Computed values

formula & symmetry & functional & result & experiment \\
\hline
SnMnRb$_{2}$S$_{4}$ & I-42m & HSE06 & effective mass of electrons 0.44 m0 & - \\
Ba$_{2}$OTe & P4/nmm & MACE-MPA-0 (machine-learned potential) & atomic volume 33.2 A^3/atom & volume 31.49 Å³/atom (200 K, diffraction) \\
ThSiO4 & I41/amd & PBEsol & modulus of rigidity (Hill average) 59.87 GPa; Young's modulus (Voigt–Reuss–Hill average) 161.4 GPa; elastic stiffness c11 318.5 GPa; elastic stiffness c12 50.80 GPa; elastic stiffness c13 123.6 GPa; elastic stiffness c33 389.9 GPa & - \\
BaHOBr & P3m1 & MACE-MPA-0 (machine-learned potential) & atomic volume 23.1 A^3/atom & - \\